First-principles data

We ran MACE-MPA-0 (machine-learned potential) on BiPb$_2$AsO$_6$ (P4/mmm) and found that its lowest optical phonon at the zone centre (negative if imaginary) is -309.8 cm⁻¹. When Zn$_5$S$_3$SeTe (R3m) is calculated with GGA-PBEsol (remark: doubtful: the gap is so narrow that the bands may be inverted), the hole mass (harmonic mean over directions) is 0.234 m_e. When Ni$_2$CaSr$_3$O$_6$ (Cm) is calculated with r2SCAN meta-GGA, the theoretical gap between filled and empty bands at the mesh's k-points, which can be wider than the band gap (0 if under 0.1 eV) is 0.33 eV. We ran DFT-LDA on CoNi2RhAl4 (Fmm2) and found that its density of states within about 0.4 eV of the Fermi level is 0.545 states/eV per atom, its spin polarisation near the Fermi level is -0.02 % and its largest spin moment on one atom is 0.044 μB. We ran PBE+D3(BJ) on B$_4$N$_3$As (P$\bar{6}$m2) (using the B$_4$N$_3$P cell parameters) and found that its theoretical band gap is 0.2 eV. We ran GFN1-xTB (tight binding) on SiGe$_7$ (Amm2) (+2% [010] uniaxial strain) and found that its lowest optical phonon at the zone centre (negative if imaginary) is 51.75 cm⁻¹. When MgCdZn4S6 (R3m) is calculated with MACE-MPA-0 (machine-learned potential), the volume is 22 Å³ per atom. When Ge$_3$Sn (P2$_1$/m) is calculated with PET-OMAD-S (machine-learned potential), the volume is 26 Å³ per atom. We ran GGA-PBEsol on CoTiSr$_2$O$_6$ (P4/mmm) (+4.5% [001] uniaxial strain) and found that its volume is 11 Å³ per atom. When Nb$_2$Se$_3$ (P2$_1$/m) (-1% isotropic strain within the (001) plane) is calculated with r2SCAN meta-GGA, the longest distance from Nb to its first shell of neighbours is 2.985 Å and the strain normal to the (001) plane is 0.719 %. When CuI (P3m1) (-1% isotropic strain within the (0001) plane) is calculated with GLLB-SC, the electron effective mass is 0.23 electron masses. Measurements on unstrained CuI (F-43m) find an electron mass of 0.33 m_e. When 21R-SiC (R3m) is calculated with GGA-PBEsol, the volume is 11 Å³ per atom. Experiment gives SiC (P3m1) a volume of 10.34 Å³/atom (diffraction). We ran rev-vdW-DF2 on Pd2Se3S (P21) (+1% biaxial strain in the (001) plane) and found that its longest distance from Pd to its first shell of neighbours is 2.513 Å and its strain normal to the (001) plane is -2.404 %. When Mo$_3$W$_2$ (C2/m) (-1.5% [100] uniaxial strain) is calculated with r2SCAN meta-GGA, the longest distance from W to its first shell of neighbours is 2.750 Å and the mean transverse strain is 0.431 %. When VTaC$_2$ (P4/mmm) is calculated with WC, the formation energy is -0.5 eV per atom. When SiGe$_5$N$_8$ (I$\bar{4}$) (+1.5% isotropic strain within the (001) plane) is calculated with GGA-PBE (remark: doubtful), the hole mass (harmonic mean over directions) is 1.496 m_e. We ran vdW-DF2 on Si and found that its volume is 22 Å³ per atom. Experimentally, it has a volume of 20.02 Å³/atom (diffraction). When Sn$_3$HfO$_6$ (P4/mmm) (at 4 GPa) is calculated with GGA-PBEsol, the change in volume is -2.166 %. We ran GGA-PBEsol on β-RuNb (remark: doubtful: the cell is unstable against strain in DFT) and found that its elastic constant C11 is 154.4 GPa, its elastic constant C12 is 303.8 GPa and its elastic constant C44 is 77.78 GPa. When W$_5$S$_6$Se$_4$ (Cm) (-1.6% isotropic strain within the (001) plane) is calculated with PET-OMat-S+D3(BJ) (machine-learned potential), the energy relative to the unstrained cell is 3.959 meV/atom and the mean in-plane stress, positive in tension is -2.256 GPa. We ran GGA-PBEsol on CdMnSe2 (Cm) and found that its shortest distance from Cd to its first shell of neighbours is 2.614 Å and its longest distance from Cd to its first shell of neighbours is 2.638 Å. We ran GGA-PBEsol on TaAlO$_4$ (C2/c) and found that its volume is 9 Å³ per atom. In experiments on TaAlO4 (C2/m), the volume is 11.73 Å³/atom (diffraction). When V$_2$Se$_5$ (I4/mmm) is calculated with GGA-PBEsol, the lowest optical phonon at the zone centre (negative if imaginary) is -43.68 cm⁻¹. We ran GGA-PBEsol on face-centered cubic Co and found that its density of states within about 0.2 eV of the Fermi level is 1.145 states/eV per atom, its mean Fermi velocity is 3.738 10⁵ m/s, its spin polarisation near the Fermi level is -73.58 %, its shear modulus (Hill average) is 115.3 GPa, its Young's modulus (Hill average) is 298.6 GPa and its elastic constant C11 is 333.0 GPa. In experiments on Co (Fm-3m), the Young's modulus is 199.7 GPa (β (fcc), 298 K) and the C11 is 225 GPa (298 K). In experiments on Co (P63/mmc), the shear modulus is 77.5 GPa (0 K).